First-principles data

TASK run on Ba2TlNbO6 (R-3) (remark: doubtful) finished: hole eff. mass (directional harmonic avg.) = 0.699 m0
ωB97X run on Föppl-structure LiO, (10-10) biaxial strain, ε = -1.5% finished: computed band gap = 10.21 eV; vs experiment: unstrained LiO (P63/mmc): optical gap 3.0 eV (powder, 295 K, UV/Vis diffuse reflectance)
MS0 run on C2CsPtRb (P3m1) finished: formation energy = -0.05 eV atom⁻¹
PBEsol+DMFT run on HfV2N (Cmmm), on the lattice of HfTi2N finished: largest long-lived d-shell local moment in the paramagnetic state = 0.503 μB, instantaneous d-shell moment (maximum over sites) = 1.943 μB, quasiparticle mass renormalization = 1.513
SOGGA run on AlCu2Ti (P63/mmc) finished: formation energy = -0.26 eV atom⁻¹
HSE06 hybrid DFT run on kesterite-type Cu2S4SiZn, at the lattice parameters of Cu2ZnGeS4 finished: CBM effective mass = 0.23 m0
r2SCAN meta-GGA run on NbSbZr2 (P4/mmm) finished: formation energy = -0.45 eV atom⁻¹
DFT (PBEsol) run on CoIr5 (Amm2), parallel spins finished: mean atomic volume = 13.6 Å³/atom
optPBE-vdW run on Hf3NbO8 (Cmmm) finished: electronic density of states near the Fermi level (within about 0.4 eV) = 0.409 states/eV per atom
r2SCAN+D3(BJ) run on C10H4Br2N4S4 (P21/c), at 2 gigapascals finished: lattice parameter a = 10.88 Å, cell parameter along the b axis = 6.118 Å, unit cell dimension c = 10.29 Å, D_calc = 2.417 g/cc, mean nearest-neighbour (NN) spacing = 1.346 Å, smallest first-neighbour distance of hydrogen = 1.077 Å; vs experiment: C10H4Br2N4S4 (P21/c): a = 11.234, b = 6.05, c = 11.38 Å (single crystal, 296 K, single-crystal X-ray diffraction, on the paper's own axes)
DFT (PBEsol) run on HgLi2S3SeSi (Cm) (remark: without LO-TO splitting) finished: highest-frequency Γ mode without LO–TO splitting = 520 cm^-1
r2SCANh run on C4H5NO3 (P212121), at 3 GPa finished: computed band gap = 5.41 eV
DFT-LDA run on CaMgGe2P4 (I-4) finished: CBM effective mass = 0.18 m0
AM05 run on Hg3Mg2S6Zn (P3m1), at 0.5 gigapascals finished: hole eff. mass (directional harmonic avg.) = 0.341 m0
HSEsol run on Ti3Br2Cl4 (P3m1) finished: computed lowest direct bandgap = 0.937 eV
DFT-LDA run on SbSe4Te (C2/m), R-3m-ordered (remark: doubtful: it includes the strain energy of another functional's geometry) finished: energy difference ΔE with respect to the C2/c ordered configuration = 4.161 meV/atom